First-principles data

Crystal, Space group, Case, Functional, Remark, Result, expt.
InBiSe2, "R3m, #160", "[1-100] axis strained by +1.5%, remaining dimensions unchanged", r2SCAN+rVV10, -, average electron effective mass 0.25 mₑ, -
MnFe4Pd2Ni, "P4/mmm, #123", -, r2SCAN meta-GGA, doubtful: two programs disagree under PBEsol, optical extinction coefficient at a wavelength of 589 nm 3.717; optical extinction coefficient at a wavelength of 193 nm 1.749, -
Ti2Nb2CN, P3m1, -, DFT (PBEsol), -, E_f -0.9 eV atom⁻¹, -
Hf4NiGaN2, P-6m2, -, PET-OMat-S (machine-learned potential), without LO-TO splitting, top zone-centre optical mode 494 cm⁻¹, -
ErPtO2, R-3m, -, SevenNet-0 (machine-learned potential), -, min. optical phonon freq. at Γ (imag. as negative) 74.37 cm⁻¹, -
Mg4CdZnS6, "P2/m, #10", pressure: 2 GPa, SevenNet-l3i5 (machine-learned potential), -, volume per atom 18 Å³/atom, -
Cd2Nb2O7, "C2/m, #12", in the Mg2Nb2O7 lattice, HSE06+BSE, -, exciton binding energy (lowest direct state) 0.819 eV; energy of the lowest optically active exciton 3.906 eV; refractive index at 589 nm including excitonic effects 2.090, -
C12H4F4Cl2Se2, P-1, "-1.5% uniaxial strain along [010], other dimensions held", GAM, -, calculated E_g (direct) 1.679 eV, -
δ′-Ti2N, -, "(110) biaxial strain, ε = +1.5%", DFT (PBEsol), -, volume per atom 13 Å³/atom, unstrained Ti2N (I41/amd): volume = 12.58 Å³/atom (diffraction)
Cd4Sn2STe5, "P3m1, #156", -, r2SCAN meta-GGA, -, density of states within about 0.4 eV of the Fermi energy 0.144 states/eV per atom, -
Cd5S3SeTe, "R3m, #160", pressure: 8 GPa, DFT (PBEsol), -, volume per atom 20 Å³/atom, -
Mo15Ru, "Pm-3m, #221", -, PET-OMat-S (machine-learned potential), -, volume per atom 16 Å³/atom, -